Computed values

Sr3PdAs4 in Immm, (001) in-plane biaxial strain of +2.4%; LDA; average volume per atom: 26.5 Å³/atom
ReRh2 in Cmcm, (010) in-plane biaxial strain of +2%; SevenNet-0 (machine-learned potential); average volume per atom: 14.6 Å³/atom
TaVC2 in P4/mmm; LDA; average volume per atom: 9.9 Å³/atom
Ti4RhPd in P4/mmm; mBEEF; average volume per atom: 15.5 Å³/atom
TiNiB in Cmcm; r2SCAN; average volume per atom: 10.4 Å³/atom
ordered Hf0.5Ti0.5Rh3 in P4/mmm; r2SCAN; average volume per atom: 14.5 Å³/atom
AlNbO4 in P21/c; r2SCAN; average volume per atom: 10.4 Å³/atom
ordered In0.75Al0.25As in P3m1, (0001) in-plane biaxial strain of +1.5%; PET-OMAD-S (machine-learned potential); average volume per atom: 27.4 Å³/atom
Rh2ZnAl in Fm-3m; vdW-DF-cx; average volume per atom: 13.3 Å³/atom
wurtzite BeO in P6_3mc, (10-10) in-plane biaxial strain of +1%; PBEsol; average volume per atom: 7.0 Å³/atom; vs observed: unstrained BeO (P63mc): volume = 6.90 Å³/atom (diffraction)
Li3Lu2ScTe6 in P-31m; r²SCAN+D3(BJ)-ATM; average volume per atom: 26.6 Å³/atom
Pd9MgZn2 in P-3m1; PET-MAD-S 1.6 (machine-learned potential); average volume per atom: 14.7 Å³/atom
N2H8AtCl in F-43m; PET-MAD-S 1.6 (machine-learned potential); average volume per atom: 12.2 Å³/atom
Pb3Sn2S3Se2 in R3m, at a pressure of 2 GPa; N12; average volume per atom: 25.5 Å³/atom
HfTi2AlB in P4/mmm; HSE06; average volume per atom: 16.4 Å³/atom
Hg4ZnS4Te in Imm2; r2SCAN; average volume per atom: 26.3 Å³/atom
Ruddlesden-Popper Ba2SnO4 in I4/mmm, +0.8% biaxial strain in the (001) plane; PBEsol; average volume per atom: 16.4 Å³/atom; vs observed: unstrained Ba2SnO4 (I4/mmm): volume = 16.17 Å³/atom (diffraction)
TiMoC in Cm; PET-OMAD-S (machine-learned potential); average volume per atom: 12.3 Å³/atom
TaW5 in Cmmm; r2SCAN; average volume per atom: 16.2 Å³/atom
NbW2C2 in R-3m; PBEsol; average volume per atom: 11.8 Å³/atom
YRh3B2 in P6/mmm; PET-MAD-S 1.6 (machine-learned potential); average volume per atom: 13.0 Å³/atom
K2SeSO5 in P1; r²SCAN+rVV10; average volume per atom: 17.8 Å³/atom
Cu2CdGeTeSSe2 in Cm; SG4; average volume per atom: 22.9 Å³/atom
ordered GaAs0.5P0.5 in Cmmm; LDA; average volume per atom: 22.3 Å³/atom